{"compound": "LiMn2ScSe4", "space_group": "P21/c", "method": "r2SCAN+rVV10", "volume per atom [Å³/atom]": 20}
{"compound": "Li2CrCl4", "space_group": "Cmmm", "method": "r2SCAN+rVV10", "volume per atom [Å³/atom]": 19, "experiment": "Li2CrCl4 (C2/c): volume 20.39 Å³/atom (diffraction)"}